How well do first-principles methods describe Na3Sb (P63/mmc)?

Formation energy. Calculations give -0.539 eV/atom with HSE06+D3. In the lab it is -227 kJ/mol, or -0.588 eV/atom (formation enthalpy, hexagonal, 298 K), -219.5 kJ/mol, or -0.5687 eV/atom (formation enthalpy, 298 K), -200 kJ/mol, or -0.53 eV/atom (formation enthalpy, 298 K, thermochemical tables) and -197.6 kJ/mol, or -0.512 eV/atom (formation enthalpy).